{"compound": "PtAuBi2(11-20) slab", "space_group": "R-3m", "system": "6.0 Å film", "method": "r2SCAN", "theoretical bandgap energy [eV]": 0.0}
{"compound": "HfPtPd2", "space_group": "I4/mmm", "method": "rev-vdW-DF2", "theoretical bandgap energy [eV]": 0.0}
{"compound": "BaAg2Zn2", "space_group": "Fmmm", "method": "HSE06", "theoretical bandgap energy [eV]": 0.0}
{"compound": "Nb3WMo6", "space_group": "P21/m", "method": "r2SCAN", "theoretical bandgap energy [eV]": 0.0}
{"compound": "MgWN2", "space_group": "P63/mmc", "method": "GW (G0W0@r²SCAN)", "theoretical bandgap energy [eV]": 1.6}
{"compound": "Al2PAs(110) slab", "space_group": "I-42d", "system": "9.8 Å film", "method": "HSE06", "theoretical bandgap energy [eV]": 1.6}
{"compound": "LaAuSTe", "space_group": "R-3m", "system": "freestanding sheet, 1 layer", "method": "r²SCAN+D3(BJ)", "theoretical bandgap energy [eV]": 0.0}
{"compound": "Li5Sc3", "space_group": "Cmmm", "method": "PBEsol", "theoretical bandgap energy [eV]": 0.0}
{"compound": "GaIn4As2Sb3", "space_group": "Cm", "method": "LDA", "theoretical bandgap energy [eV]": 0.0}
{"compound": "In2Ga6AsPSb6", "space_group": "Imm2", "method": "B3PW91", "theoretical bandgap energy [eV]": 0.9}
{"compound": "WMnFeAl(110) slab", "space_group": "F-43m", "system": "6.2 Å film", "method": "HSE06", "theoretical bandgap energy [eV]": 0.0}
{"compound": "Hf2CoCuGe2", "space_group": "P3m1", "system": "(11-20) surface, 6.1 Å film", "method": "r2SCAN", "theoretical bandgap energy [eV]": 0.0}
{"compound": "CaNiAl(010) slab", "space_group": "Pbcm", "system": "11.2 Å film", "method": "HSE06", "theoretical bandgap energy [eV]": 0.0}
{"compound": "rubidium hexabromotellurate(IV)", "space_group": "I4/m", "system": "(101) surface, 12.4 Å film", "method": "HSE06", "theoretical bandgap energy [eV]": 3.0, "experiment": "bulk Rb2TeBr6 (Fm-3m): optical gap = 2.0 eV (300 K, diffuse reflectance)"}
{"compound": "Ag2TeO3", "space_group": "P21/c", "system": "(001) surface, 10.8 Å film", "method": "HSE12s", "theoretical bandgap energy [eV]": 3.1}
{"compound": "SrS3", "space_group": "Aea2", "system": "(010) surface, 8.1 Å film", "method": "PBEsol", "theoretical bandgap energy [eV]": 1.4}